DFT results

Calculations on MgPd$_2$Ag in Fm$\bar{3}$m, No. 225 with DFT (LDA) (remark: doubtful) yield a mean Fermi velocity of 9.212 10⁵ m/s.
With r2SCAN+D3(BJ), we obtain for C$_2$H$_9$N$_4$O$_4$P in Cc, No. 9 (1 GPa) (remark: doubtful) a mean electron mass of 4.07 electron masses.
With DFT-r2SCAN, we obtain for NbPdSi in Pnma, No. 62 (+2% equibiaxial strain in (001), other strain components zero) a density of states within about 0.4 eV of the Fermi level of 0.538 states/eV per atom, an energy relative to the unstrained cell of 16.54 meV/atom and a mean in-plane stress, positive in tension of 8.369 GPa.
With DFT-PBEsol, we obtain for MgTa$_2$B$_6$ in P6/mmm, No. 191 a lowest optical phonon at the zone centre (negative if imaginary) of 179.2 cm⁻¹.
Calculations on BaCdIrZn$_6$ in P3m1, No. 156 with DFT-HSE06 yield a volume of 19.4 Å³ per atom.
Calculations on lead zirconate (PbZrO$_3$) in R$\bar{3}$c, No. 167 (applied [1$\bar{1}$00]–[0001] shear of +3%) with WC yield a mean electron mass of 0.34 electron masses.
With PBEsol+SOC, we obtain for BaLuCuCoO$_5$ in P4mm, No. 99 a theoretical band gap of 0.00 eV.
With DFT-r2SCAN, we obtain for CuAuLi$_8$ in I4$_1$/a, No. 88 a density of states within about 0.4 eV of the Fermi level of 0.342 states/eV per atom.
With DFT (LDA), we obtain for La$_3$Au$_2$Pb$_4$ in C2/m, No. 12 a theoretical band gap of 0.00 eV.
With DFT-r2SCAN, we obtain for BaBiO3 in Pm-3m (at 3 GPa) a volume of 16.4 Å³ per atom. Measurements on BaBiO3 (C2/m) at ambient pressure find a volume of 16.42 Å³/atom (diffraction).
Calculations on ZrNbAg$_6$ in Amm2, No. 38 with DFT-PBEsol yield a volume of 17.6 Å³ per atom.
With DFT-r2SCAN, we obtain for VRuCoIn in P4mm, No. 99 a net moment of 0.30 μB per atom.
With DFT-PBEsol, we obtain for pyrochlore Lu$_2$Ru$_2$O$_7$ a theoretical band gap of 0.00 eV.
With PET-OMat-S (machine-learned potential), we obtain for Cu$_2$Ni$_3$Sn$_2$ in C2/m, No. 12 (ε$_{biax}$ = +1.5% in the (001) plane) a volume of 16.3 Å³ per atom.
With rSCAN, we obtain for Pb3HfMn2O9 in P-3m1 a hole mass (harmonic mean over directions) of 0.584 m_e and a largest spin moment on one atom of 2.711 μB.
Calculations on pseudobrookite magnesium dititanate (ε$_{biax}$ = -0.8% in the (010) plane) with DFT-HSE06 yield a theoretical smallest direct gap of 4.481 eV. Experimentally, unstrained MgTi2O5 (pseudobrookite, Cmcm) has a band gap of 3.4 eV.
With DFT-PBEsol, we obtain for ordered Ge$_{0.75}$Si$_{0.25}$ in P2$_1$/m, No. 11 (ε$_{biax}$ = -1% in the (001) plane) a lowest optical phonon at the zone centre (negative if imaginary) of 46.81 cm⁻¹.
Calculations on Ti$_2$FeCo$_2$ in Immm, No. 71 (uniaxial [001] strain of +2%) with SevenNet-l3i5 (machine-learned potential) yield an energy relative to the unstrained cell of 2.663 meV/atom and a uniaxial stress, positive in tension of 3.144 GPa.
Calculations on hafnium oxide (HfO$_2$) in Pca2$_1$, No. 29 (uniaxial [001] strain of -2.25%) with DFT-HSE06 yield a theoretical band gap of 6.14 eV. As measured, unstrained HfO2 (phase not stated) has a band gap of 5.8 eV.
Calculations on TiCo$_4$Cu in F$\bar{4}$3m, No. 216 with EAM (force field) yield a shear modulus (Hill average) of 61.50 GPa, a Young's modulus (Hill average) of 162.5 GPa, an elastic constant C11 of 214.2 GPa, an elastic constant C12 of 119.9 GPa, an elastic constant C44 of 73.48 GPa and a Poisson's ratio (Hill average) of 0.321.
Calculations on D022 vanadium trialuminide in I4/mmm, No. 139 (+2% equibiaxial strain in (110), other strain components zero) with TPSS yield a density of states within about 0.2 eV of the Fermi level of 0.247 states/eV per atom, a mean Fermi velocity of 1.971 10⁵ m/s, an energy relative to the unstrained cell of 11.53 meV/atom and a mean in-plane stress, positive in tension of 6.245 GPa.
With HSEsol, we obtain for Co$_2$AgCu in Pmma, No. 51 a theoretical band gap of 0.00 eV.
With PBEsol+SOC, we obtain for Pd$_3$NiAu$_2$ in P4/mmm, No. 123 (ferromagnetic order) a net moment of 0.22 μB per atom.
Calculations on CeOI$_2$ in R3m, No. 160 with SevenNet-l3i5+D3(BJ) (machine-learned potential) yield a volume of 27.3 Å³ per atom.
With DFT (LDA), we obtain for HgSnZn$_2$Te$_4$ in C2/m, No. 12 a density of states within about 0.2 eV of the Fermi level of 0.215 states/eV per atom.
Calculations on La$_3$Mg$_4$Y in P4/mmm, No. 123 (fixed Sr$_3$Mg$_4$Y cell) with PBEsol+U yield a theoretical band gap of 0.00 eV.
With DFT-PBEsol, we obtain for Rb$_2$Sn$_2$SbBi in P3m1, No. 156 a shear modulus (Hill average) of 12.57 GPa, a Young's modulus (Hill average) of 31.71 GPa, an elastic constant C11 of 41.41 GPa, an elastic constant C12 of 16.73 GPa, an elastic constant C13 of 13.32 GPa and an elastic constant C33 of 31.96 GPa.
Calculations on B3 magnesium selenide (applied [001]–[110] shear of +1.12%) with mBEEF yield a mean electron mass of 0.24 electron masses.
With DFT-r2SCAN, we obtain for a sheet of TaSSe (on the lattice of MoSSe) (remark: doubtful) a work function of 5.74 eV.
Calculations on PdPt$_2$PTe in P2$_1$/m, No. 11 with DFT-PBEsol yield an energy of formation of -0.32 eV per atom.
With DFT-HSE06, we obtain for Mg$_3$ZnS$_3$Te in Pm, No. 6 a theoretical smallest direct gap of 2.901 eV and a median energy of the optical transitions of 7.258 eV.
With DFT-HSE06, we obtain for NbCr$_2$Se$_5$S in Cm, No. 8 (uniaxial [010] strain of +0.5%) a net moment of 0.61 μB per atom.